DFT results

formula  space group  system  lab value  theory  result
TiMoC(110) surface  I41md, #109  6.0 Å film  -  r²SCAN+SOC  surface formation energy 2.9 J/m²
LiSrP(11-20) surface  P63/mmc, #194  10.9 Å film  -  AM05  theoretical lowest direct band-gap energy E_dir 0.976 eV
LaNi3Zn2  -  (110) film, about 12 Å thick (on the ordered crystal's own axes), with Pt for the outermost Ni  -  MS-B86bl  N(E) within ~0.2 eV of EF 0.620 states/eV per atom
Cr4Ru  -  (100) surface slab, about 10 Å thick ({210} on the underlying cubic axes), with W for the outermost Cr  -  r2SCAN meta-GGA  workfunction 4.3 eV
magnesium orthogermanate (Mg2GeO4)  Pbam, #55  -  Mg2GeO4 (Fd-3m): volume 10.01 Å³/atom (diffraction)  DFT-LDA  average volume per atom 9 Å³ per atom
CaRu2Zn2B  P4/mmm, #123  Co(Ru) center, 1 in 8  -  DFT (PBEsol)  N(E) within ~0.4 eV of EF 0.622 states/eV per atom
YScIrZn  F-43m  -  -  PET-OMAD-S (machine-learned potential)  G_Hill 34.91 GPa; Hill-averaged Young's modulus 94.80 GPa; C11 151.2 GPa; C12 91.14 GPa; C44 38.61 GPa; isotropic Poisson ratio (VRH) 0.358
ordered Ta0.8Nb0.2C(001) surface  I4/m, #87  6.7 Å film  -  HSE06 hybrid DFT  workfunction 3.5 eV
AgCu2Al4  R-3m, #166  neutral V(Cu) center, 28-atom cell  -  DFT (PBEsol)  N(E) within ~0.4 eV of EF 0.306 states/eV per atom
ZrTaSi(100) surface  P4/nmm, #129  9.5 Å film  -  PET-MAD-S 1.6 (machine-learned potential)  surface formation energy 2.5 J/m²
Ti5WMn4  P4/mmm, #123  neutral V(Ti) center (8-fold site), 40-atom cell  -  DFT (PBEsol)  average outward displacement of the defect's nearest neighbors -0.039 Å; maximum host-atom displacement 0.045 Å
Ag2SnTe3  Fdd2, #43  Cl(Te) center (site 1 of 3), 1 in 12  undoped Ag2SnTe3 (phase not stated): band gap 0.08 eV (electrical)  DFT-LDA  theoretical width of the largest electronic gap close to EF 0.654 eV; theoretical HOMO-LUMO gap 0.000 eV